## TiS2 (space group I41/amd)
PBEsol results
mean atomic volume: 19 A^3/atom
observed: TiS2 (C2/m): volume 39.12 Å³/atom (diffraction)

## tetragonal MgO2Sr (space group P4/mmm, tetragonal)
PBE+D3(BJ) results
mean atomic volume: 14 A^3/atom

## zinc-blende gallium(III) antimonide (space group F-43m, cubic)
RPBE+SOC results
mean atomic volume: 31 A^3/atom

## AlB2-type molybdenum diboride
PBEsol results
mean atomic volume: 9 A^3/atom
observed: volume 8.36 Å³/atom (diffraction)